Computed values

[GGA-PBEsol] K2S [Fm-3m]: lattice parameter a = 7.344 angstrom, calculated density = 1.849 g/cm^3, average distance from each atom to its closest neighbor = 3.180 angstrom; vs experiment: a = 7.406 Å (anti-fluorite, 298 K), density = 1805 kg/m³ (287 K)
[GGA-PBEsol] ordered Sc0.5Al0.5N [P-4m2], +1% biaxial strain in the (001) plane: lattice parameter a = 3.285 angstrom, c = 4.583 angstrom, calculated density = 3.356 g/cm^3, average distance from each atom to its closest neighbor = 1.972 angstrom, shortest center-to-vertex distance in the Al coordination polyhedron = 1.939 angstrom, d_max from Al to its first coordination shell = 1.939 angstrom
[GGA-PBEsol] LaO2Rb [R-3m], at 2.5 GPa: lattice parameter a = 3.682 angstrom, c = 19.07 angstrom, calculated density = 5.704 g/cm^3, average distance from each atom to its closest neighbor = 2.552 angstrom, shortest center-to-vertex distance in the O coordination polyhedron = 2.429 angstrom, d_max from O to its first coordination shell = 2.429 angstrom; vs experiment: LaO2Rb (R-3m) at ambient pressure: a = 3.739, c = 19.64 Å (diffraction)
[GGA-PBEsol] cubic AsB: lattice parameter a = 4.768 angstrom, calculated density = 5.252 g/cm^3, average distance from each atom to its closest neighbor = 2.065 angstrom, shortest center-to-vertex distance in the B coordination polyhedron = 2.065 angstrom, d_max from B to its first coordination shell = 2.065 angstrom; vs experiment: a = 4.777 Å, density = 5.22 g/cm³ (zincblende, 300 K)